DFT results

The (20-21) surface of La2CuAl3 (space group P6/mmm) was studied in DFT (r2SCAN), where its surface energy γ equals 0.95 J/m2.
Within DFT (r2SCAN), the (010) surface of BeAl2SnN4 (space group Pmc21) is found to have a WF of 5.25 eV.
Y3Zr2PbSn2 (space group Cmcm) was studied in DFT (r2SCAN), where its mean atomic volume equals 26.2 Å³ per atom.
Neutral V_Nb in triclinic NbS3 was studied in r2SCAN+rVV10, where its vacancy-induced change in total magnetic moment equals 1 Bohr magnetons.
Within r2SCAN+U, Ruddlesden-Popper Sr3Fe2O6 is found to have a shear modulus of elasticity of 60 GPa and an E of 155 GPa.
Within DFT (r2SCAN), MgO (space group P6_3/mmc) is found to have a mean atomic volume of 9.4 Å³ per atom. In the lab, MgO (Fm-3m) shows a volume of 9.33 Å³/atom (298 K, diffraction).
Within DFT (r2SCAN), the (010) surface of Mg2ZrSn2Se8 (space group P212121) is found to have a surface energy γ of 0.23 J/m2.
Zr4Co4Si7 (space group I4/mmm) (elements: metals) was studied in DFT (r2SCAN), where its minimum anti-site pair energy equals 1.86 eV.
Within DFT (r2SCAN), WRh (space group Pnma) is found to have a magnetic moment per atom of 0.00 μB/atom.
Rh3SnBi (space group P-6m2) was studied in r2SCAN+rVV10, where its magnetic moment per atom equals 0.00 μB/atom.
Within r2SCAN+rVV10, Na2LiCuMg2Te4 (space group C2/m) is found to have a formation energy per atom of -0.94 eV per atom.
K2Sr8Te9 (space group R-3m) was studied in DD-RSH-CAM, where its calculated E_g (DD-RSH-CAM) equals 2.98 eV.